Task: estimate the PBEsol result for Cu4TiTe4 (I-42m) (at 2 GPa).
Answer: volume 22.3 Å³/atom

Q: What does PET-MAD-S 1.6 (machine-learned potential) give for BeS (P42/mnm) (biaxially strained by +4.5% in the (001) plane)?
A: The volume is 16.1 Å³/atom.

Task: estimate the rev-vdW-DF2 result for ZnZr3 (Pmm2).
Answer: volume 20.7 Å³/atom

Q: What does PET-OMAD-S+D3(BJ) (machine-learned potential) give for HgHCl (P1)?
A: The volume is 20.6 Å³/atom.

Task: estimate the HSE06 result for CsCl-type CoSi (Pm-3m) (+0.5% uniaxial strain along [001]).
Answer: volume 10.5 Å³/atom

Q: What does HISS give for Sr2NiCuP2 (P-6m2)?
A: The volume is 20.2 Å³/atom.

When GaNbO4 (C2) is measured, the volume is 12.59 Å³/atom (diffraction).
Q: What does HSE06 give for GaNbO4 (F-43m)?
A: The volume is 24.8 Å³/atom.

Task: estimate the r²SCAN-L result for VAu4 (I4/mmm) (biaxially strained by +3% in the (001) plane).
Answer: volume 17.3 Å³/atom

Task: estimate the HSE06 result for Nb2Pd (P4/nmm).
Answer: volume 16.8 Å³/atom

Task: estimate the optPBE-vdW result for TiSn3S3Se5 (P3m1).
Answer: volume 25.4 Å³/atom

Task: estimate the r²SCAN result for CuAl3 (P2/c).
Answer: volume 14.7 Å³/atom

Task: estimate the r²SCAN result for Ca2RuGaN (P4/mmm).
Answer: volume 18.6 Å³/atom

Q: What does HSE06 give for CsRb5Au4I2 (C2)?
A: The volume is 48.9 Å³/atom.

Q: What does MACE-MPA-0 (machine-learned potential) give for CoPt2Al4 (R-3m) (biaxially strained by -1.2% in the (0001) plane)?
A: The volume is 14.7 Å³/atom.

Task: estimate the HISS result for LuPd2Ag (P4/mmm).
Answer: volume 17.5 Å³/atom

Task: estimate the r²SCAN+D3(BJ) result for Al5P3Sb2 (R3m) (-1.5% biaxial strain in the (10-10) plane).
Answer: volume 23.1 Å³/atom